Computed values

LDA predicts that trigonal LiBSe2 [#156] has a cell length a of 3.505 Å, a unit cell dimension c of 6.462 Å, a volumetric mass density of 4.243 g/cc, an avg. NN distance r_NN of 2.079 Å, a smallest first-neighbour distance of selenium of 1.892 Å and a longest Se bond length in the first coordination shell of 2.213 Å. r²SCAN+rVV10 gives 2H-chromium diselenide (remark: without LO-TO splitting) a highest phonon wavenumber at q = 0 (without LO–TO splitting) of 407 1/cm. PBE gives Sn [Pm-3m] a cell volume per atom of 29.2 Å³/atom. Experiment gives Sn (I41/amd) a volume of 27.05 Å³/atom (diffraction). PBEsol gives rhombohedral HgGaSn2O6 [#146] an enthalpy of formation of -1.38 eV/atom. PBEsol gives rhombohedral ordered InP0.5Sb0.5 [#160] (-0.8% biaxial strain in the (11-20) plane) an average DOS within approximately ±0.2 eV of the Fermi level of 0.049 states/eV per atom, an energy relative to the unstrained structure of 1.171 meV atom⁻¹ and an average in-plane stress (σ_xx + σ_yy)/2 (tensile > 0) of -0.785 GPa. rev-vdW-DF2 gives Sn2Ge2Se3Te [Pm] (-0.8% uniaxial strain along [010]) (remark: doubtful: the gap is so narrow that the bands may be inverted) a CBM effective mass of 0.29 m0. GW (G0W0@LDA) gives portlandite (CaH2O2) (+0.75% biaxial strain in the (0001) plane) a computed VBM–CBM gap of 6.90 eV. r2SCAN predicts that cubic copper [#225] has an average DOS within approximately ±0.2 eV of the Fermi level of 0.283 states/eV per atom, an average Fermi velocity of 11.53 10⁵ m/s, a shear modulus (VRH average) of 57.47 GPa, a VRH-averaged elastic modulus E of 154.4 GPa, an elastic stiffness constant C11 of 201.6 GPa and an elastic stiffness constant C12 of 145.2 GPa. Measurements on Cu (Fm-3m) find a shear modulus of 46 GPa (fcc), a Young's modulus of 120 GPa (fcc), a C11 of 169 GPa and a C12 of 121.4 GPa (cubic, single crystal, 298 K).